Formula & Symmetry & Method & Result & measured \\
\hline
SnCaSiO$_5$ & C2/c & r2SCAN0 & cell parameter a 6.660 Å; lattice parameter b 8.847 Å; unit cell dimension c 7.140 Å; unit cell parameter beta 113.52 ° & a = 6.668 Å (X-ray diffraction, on the paper's own axes) \\
tetragonal Pb$_2$CsBr$_5$ & I4/mcm & RPBE & cell parameter a 8.956 Å; unit cell dimension c 17.047 Å & a = 8.476, c = 15.197 Å (powder XRD) \\
trieuropium tetrasulfide & I$\bar{4}$3d & DFT-r2SCAN & cell parameter a 8.576 Å & a = 8.537 Å (Th3P4 type) \\
CrAs & Pnma & BEEF-vdW & cell parameter a 5.683 Å; lattice parameter b 3.690 Å; unit cell dimension c 6.244 Å & a = 5.652, b = 3.465, c = 6.209 Å (powder X-ray diffraction, on the paper's own axes) \\